With r2SCAN, we obtain for a neutral vacant Sn site in ordered Sn0.5Si0.5O2 [Cmmm] (under -1.5% of biaxial strain in the (010) plane ({110} on the underlying tetragonal axes), 24-atom cell) (remark: doubtful: the moment doesn't fit the electron count, so bands are partly filled on this k-mesh) a theoretical widest gap near the Fermi level of 2.294 eV and a theoretical gap between filled and empty levels of 0.000 eV.

Calculations on substitutional Ge on the Si site (next to 4 Si and 4 Zr) in C49 zirconium disilicide (5% Ge) with PBE yield a density of states within about 0.4 eV of the Fermi level of 0.258 states/eV per atom.

With LDA, we obtain for the (110) surface of fluorite-type LuH2 [Fm-3m] (8.8 Å film) a theoretical band gap of 0.00 eV. Experimentally, bulk LuH2 (Fm-3m) has a band gap of 0 eV (a metal, no gap).

Calculations on substitutional Sb on the Se site (site 1 of 2) in KNaLi2Se2 [P4mm] (1 in 8) with LDA (remark: doubtful: it includes the strain energy of another functional's geometry) yield a substitution energy of 3.17 eV.

With r2SCAN, we obtain for LaTi3Si4 [Pm] a formation energy of -0.55 eV per atom.

Calculations on 3C-silicon carbide with LDA yield a longitudinal speed of sound in a polycrystal of 12.21 km/s, a transverse speed of sound in a polycrystal of 7.671 km/s and an elastic Debye temperature of 1160 K. In the lab, it shows a longitudinal speed of sound of 11.2 km/s (cubic) and a Debye temperature of 1200 K (3C, 300 K). In the lab, SiC (phase not stated) shows a transverse speed of sound of 7.49 km/s.

With PBEsol, we obtain for the (100) surface of LaSiGeTaO8 [I-4m2] (10.4 Å film) an electron affinity of 4.35 eV.

With PBEsol, we obtain for Tl2Te5 [I4/m] (remark: doubtful) a Poisson's ratio (Hill average) of 0.265, a longitudinal speed of sound in a polycrystal of 2.135 km/s, a transverse speed of sound in a polycrystal of 1.207 km/s and an elastic Debye temperature of 124.1 K.

Calculations on neutral antisite Zn on the Se sublattice (site 2 of 5) in Cd5ZnSSe5 [P3m1] (36-atom cell) with PBE yield a mean outward shift of the defect site's first shell of neighbours of 0.070 Å and a largest shift of a host atom of 0.213 Å.

Calculations on a neutral vacant N site (site 3 of 3) in ordered Hf0.4Zr0.6N [C2/m] (30-atom cell, from the pure elements) with PBEsol yield a formation energy of 3.53 eV.

With PBE, we obtain for La2Pt2BiSb [P-4m2] a theoretical band gap of 0.00 eV.

With LDA, we obtain for Se substituting for F in H4PF [P63mc] (1 in 6) a net spin moment of the cell of 1 μB and a largest spin moment on one atom of 0.902 μB.

With HSE06, we obtain for BN [F-43m] a theoretical band gap of 5.80 eV. Experiment gives it a band gap of 6.4 eV (zincblende, 300 K).

With PBEsol, we obtain for Al3P2As(11-20) [P3m1] (3.9 Å film) a surface energy of 0.75 J/m².

With WC, we obtain for sodium manganese dioxide (NaMnO2) [P-1] a largest spin moment on one atom of 3.404 μB. Experiment gives it an ordered moment of 2.92 μB (for Mn, neutron powder diffraction).

With r2SCAN, we obtain for ordered W0.75Mo0.25O2 [Imm2] a hole mass (harmonic mean over directions) of 0.494 m_e.